Simulation summary

According to GGA-PBEsol, ZnAgVO4 (I-4) has an effective mass of electrons of 1.17 m0.
According to HSE, SrCuO6I (P312) (-0.75% uniaxial deformation along [1-100]) has an a of 5.079 angstrom, a unit-cell edge length c of 5.421 angstrom, a crystallographic density Dx of 5.103 g cm⁻³, a mean nearest-neighbour distance of 1.954 angstrom, a shortest bond length from Sr to its first coordination sphere of 2.526 angstrom and a largest Sr–ligand distance in the first coordination shell of 2.528 angstrom.
At the GGA-PBEsol level, YInSc2Te2 (P4mm) (+1.6% equibiaxial strain in (001), other strain components zero) shows a computed E_gap of 0.00 eV.
According to HISS+SOC, Ti2NbPd (Fm-3m) has a cell volume per atom of 15.8 A^3/atom.
According to M06-SX, IrPdO4 (Cmmm) (+1.5% equibiaxial strain in (001)) has a maximum spin magnetic moment on a single atom of 0.752 μB.
Measurements on unstrained ThO2 (Fm-3m) find a volume of 14.57 Å³/atom (diffraction). According to PET-MAD-S 1.6+D3(BJ) (machine-learned potential), thorium dioxide (Fm-3m) (-0.75% uniaxial deformation along [111]) has a cell volume per atom of 14.5 A^3/atom.
According to WC, YCrF6 (R-3) (-4.5% equibiaxial strain in (0001)) has a computed E_gap of 2.22 eV.
According to r²SCAN+rVV10, Sr2YScAg4Zn2 (C222) has a cell volume per atom of 24.1 A^3/atom.
At the r²SCAN level, BaSe2S (Cc) (remark: doubtful: it relaxed to a cell whose proportions differ from the given one's by over 8%) shows a bulk modulus K of 21 GPa.
At the GGA-PBEsol level, Cs2NaLiSe2 (P-4m2) shows a hole eff. mass (directional harmonic avg.) of 0.967 m0, a GH of 10.39 GPa, an E_Hill of 26.70 GPa, an elastic stiffness constant C11 of 36.02 GPa and an elastic stiffness constant C12 of 11.39 GPa.
At the r²SCAN level, NbW (Cmme) shows a cell volume per atom of 16.8 A^3/atom.
According to HSE, Hf3SiO8 (P-43m) has a cell volume per atom of 10.2 A^3/atom.
According to r²SCAN, HfTa3CN3 (Pm-3m) has an electronic density of states near the Fermi level (within about 0.2 eV) of 0.388 states/eV per atom, a GH of 165.8 GPa, an E_Hill of 426.7 GPa, an elastic stiffness constant C11 of 678.5 GPa, an elastic stiffness constant C12 of 161.0 GPa and an elastic stiffness constant C44 of 122.1 GPa.
At the HSE level, Au3GaAlSb5 (R3m) shows a cell volume per atom of 29.1 A^3/atom.
According to PET-MAD-S 1.6 (machine-learned potential), Zr2GaC (R3m) has a bulk modulus K of 120 GPa.
At the GGA-PBEsol level, Ca2LaAl9 (R-3m) shows a cell volume per atom of 20.2 A^3/atom.
At the LDA level, RbNa2AgSO (Pmn21) shows a cell volume per atom of 22.5 A^3/atom.
At the HISS+SOC level, stannite Cu2HgSiTe4 (+2% equibiaxial strain in (110)) shows a cell volume per atom of 28.6 A^3/atom.
According to r²SCAN, BaLaAu2As2 (P-3m1) has a ρph(300 K) in the ab plane of 103.2 micro-ohm cm, a 300 K lattice-scattering resistivity along c of 5432 micro-ohm cm, an electron-phonon coupling constant λ of 0.827 and an electron mean free path at 300 K of 2.294 nm.
According to SG4, TiTaSi2 (P2/m) has a formation energy per atom of -0.33 eV/atom.
At the GGA-PBEsol level, LuInGa2N4 (I-4) shows a bulk modulus K of 155 GPa.
At the PET-MAD-S 1.6 (machine-learned potential) level, InGa3BAs5 (Cm) shows a bulk modulus K of 69 GPa.
At the MS2 level, MoTi (Pm-3m) shows an electronic density of states near the Fermi level (within about 0.2 eV) of 1.789 states/eV per atom and a mean magnitude of the group velocity on the Fermi surface of 4.053 10⁵ m/s.
At the HISS level, LiSrCuClF5 (P1) shows a cell volume per atom of 14.4 A^3/atom.